Calculated properties

BiBrSTeZn$_{4}$ in I$\bar{4}$m2, No. 119
functional: DFT-HSE06
calculated energy band gap: 0.00 eV

lithium chloride in F$\bar{4}$3m, No. 216
functional: PBEsol+SOC
calculated energy band gap: 5.84 eV
measured: LiCl (rock-salt, Fm-3m): band gap = 9.5 eV (approximate)

Bi$_{2}$Hf$_{3}$NbP$_{2}$ in P3m1, No. 156, cell parameters taken from Hf$_{3}$ZrBi$_{2}$P$_{2}$
functional: DFT-HSE06
calculated energy band gap: 0.00 eV

ordered Ti$_{0.5}$Zr$_{0.5}$S$_{0.5}$Se$_{1.5}$ in P1, No. 1
functional: HSE06+D3(BJ)
calculated energy band gap: 0.75 eV

GaS in R3m, +3% biaxial strain in the (0001) plane
functional: rev-vdW-DF2
calculated energy band gap: 0.73 eV
measured: GaS (3-layer polytype, R3m): band gap = 2.53 eV (nanostructure, optical)

AgInSn in P42/mmc
functional: DFT (LDA)
calculated energy band gap: 0.00 eV

F$_{4}$LiMgTl in I4mm, No. 107
functional: DFT-HSE06
calculated energy band gap: 4.79 eV

KAgCdSeS in P-1
functional: r2SCAN+D4
calculated energy band gap: 2.18 eV

GaAl2BN4 in I-4
functional: DD-RSH-CAM
calculated energy band gap: 5.00 eV

wolframite-type zinc molybdate, under uniaxial strain of +1.5% in the [001] direction
functional: LDA+U
calculated energy band gap: 2.70 eV
measured: ZnMoO4 (P2/c): optical gap = 3.17 eV (at an unstated temperature, by optical absorption, on a powder of microcrystals)

calcium pyrotantalate in C2/m, No. 12
functional: GW (G0W0 from HSE06)
calculated energy band gap: 7.10 eV

SrMgAgSn2 in I-4m2, +3% uniaxial strain along [001], other dimensions held
functional: DFT-HSE06
calculated energy band gap: 0.00 eV